Calculated properties

At the PET-OMAD-S (machine-learned potential) level, Heusler ScNi2Sn in Fm-3m shows an isotropic shear modulus μ (Hill approximation) of 54.55 GPa, a Hill-averaged Young's modulus of 144.0 GPa, a stiffness matrix element C11 of 176.9 GPa, a stiffness matrix element C12 of 111.8 GPa, a stiffness matrix element C44 of 77.10 GPa and a ν_H of 0.320. According to PBEsol, tetragonal NiIr3 in #123 has a V/N of 13 Å^3/atom. At the PBEsol level, tetragonal Sc2GaN3 in #139 shows a Debye temperature (elastic) of 789.5 K. At the PBEsol+D3 level, β-Li3Sb shows a V/N of 17 Å^3/atom. As measured, it has a volume of 17.75 Å³/atom (diffraction).